Task: estimate the HSE result for a (010) slab of triclinic LaPd₈In₂ (P-1) (12.3 Å film).
Answer: calculated band gap 0.00 eV

Q: What does r2SCAN+rVV10 give for a (010) slab of orthorhombic Ni₅As₂ (Ibam) (11.2 Å film)?
A: The calculated band gap is 0.00 eV.

Task: estimate the HSE result for a (001) slab of orthorhombic LaPtGe₂ (Cmcm) (8.8 Å film).
Answer: calculated band gap 0.00 eV

Task: estimate the r²SCAN result for a (10-10) slab of hexagonal ZrTiSn (P-62m) (6.4 Å film).
Answer: calculated band gap 0.00 eV

Q: What does HSE give for the (100) surface of HgZn4S3Se2 (Imm2) (3.9 Å film)?
A: The calculated band gap is 2.94 eV.

Q: What does MS0 give for a (0001) film of Ta5Mo2 (about 13 Å thick ({111} on the underlying cubic axes), with W for the outermost Ta)?
A: The calculated band gap is 0.00 eV.

Task: estimate the HSE result for a (10-10) slab of hexagonal CaNi₂ (P6₃/mmc) (4.3 Å film).
Answer: calculated band gap 0.00 eV
Measurements on bulk CaNi2 (Fd-3m) find a band gap of 0 eV (a metal, no gap).

Q: What does DSH give for CdSnSCl2 (Cmcm)?
A: The calculated band gap is 3.68 eV.
As measured, CdSnSCl2 (orthorhombic) has a band gap of 2.87 eV.

Q: What does r²SCAN give for hexagonal La₂Cu₆P₃ (P-62m)?
A: The calculated band gap is 0.00 eV.

Task: estimate the HSE result for a slab cut parallel to the (110) plane of Ta₃In (about 7 Å thick, with Cd for the outermost In).
Answer: calculated band gap 0.00 eV

Q: What does GGA-PBEsol give for the (010) surface of Ca2MgS3 (Immm) (13.8 Å film)?
A: The calculated band gap is 2.56 eV.

Task: estimate the HSE result for orthorhombic Ca₂SiSe₄ (Cmmm).
Answer: calculated band gap 0.85 eV

Task: estimate the HISS result for a (311) slab of cubic Pd₃Cu (Pm-3m) (11.5 Å film).
Answer: calculated band gap 0.00 eV

Task: estimate the HSEsol result for tetragonal BaSn₂Ge₂ (I4/mmm).
Answer: calculated band gap 0.00 eV

Q: What does HISS+SOC give for a (010) slab of orthorhombic BaSrMgAs₂ (Cmc2₁) (17.3 Å film)?
A: The calculated band gap is 1.57 eV.

Task: estimate the HSE12 result for the (11-20) surface of La2PtAl (R3m) (13.6 Å film).
Answer: calculated band gap 0.00 eV

Q: What does HSE12 give for a (010) slab of monoclinic Sc₃SiTe₂ (C2/m) (12.0 Å film)?
A: The calculated band gap is 0.00 eV.

Q: What does HSE give for the (11-20) surface of NbInS2 (P-6m2) (6.6 Å film)?
A: The calculated band gap is 0.00 eV.

Q: What does HISS+SOC give for a 2D form of hexagonal Te₂Se (P6₃mc) (2 layers)?
A: The calculated band gap is 0.43 eV.

Task: estimate the r2SCAN+rVV10 result for rhombohedral Co₂Pt₂Ni₃ (R-3m).
Answer: calculated band gap 0.00 eV

Q: What does HSE give for a (010) slab of monoclinic ruthenium tetraphosphide (11.6 Å film)?
A: The calculated band gap is 0.99 eV.
As measured, bulk RuP4 (r, CdP4 type, P21/c) has a band gap of 0.38 eV (powder, 300 to 500 K, thermal gap, twice the resistivity activation energy, resistivity vs temperature).

Q: What does GGA-PBEsol give for rhombohedral Pb₄SnS₅ (R-3m)?
A: The calculated band gap is 0.00 eV.
Experiment gives Pb0.8Sn0.2S (alloy, Pnma) a band gap of 1.22 eV (295 K, diffuse reflectance).

Task: estimate the HSE result for a (010) slab of monoclinic NiV₂Se₄ (C2/m) (6.7 Å film).
Answer: calculated band gap 0.00 eV

Q: What does DFT-LDA give for a (110) slab of tetragonal FeNi₂ (I4/mmm) (8.7 Å film)?
A: The calculated band gap is 0.00 eV.

Q: What does HSE give for the (010) surface of VNiGe (Pnma) (3.6 Å film)?
A: The calculated band gap is 0.00 eV.

Task: estimate the GGA-PBEsol result for a (100) slab of orthorhombic Mo₂CoB₂ (Immm) (11.0 Å film).
Answer: calculated band gap 0.00 eV

Q: What does GGA-PBEsol give for a (110) slab of tetragonal TaAu₂Cu (P4mm) (10.1 Å film)?
A: The calculated band gap is 0.00 eV.

Q: What does HSE give for a (100) slab of orthorhombic Zn₃STe₂ (Imm2) (12.4 Å film)?
A: The calculated band gap is 2.76 eV.

Q: What does HSE06+D3(BJ) give for a 2D form of monoclinic TiSnS₃Se (Cm) (2 layers)?
A: The calculated band gap is 0.38 eV.

Q: What does GAM give for Hf2NiCu3Al2 (P3m1)?
A: The calculated band gap is 0.00 eV.

Q: What does WC give for a (0001) film of FeCo4 (about 8 Å thick ({111} on the underlying cubic axes))?
A: The calculated band gap is 0.00 eV.

Q: What does r²SCAN give for a (110) slab of cubic KVCl₆ (F-43m) (10.2 Å film)?
A: The calculated band gap is 1.01 eV.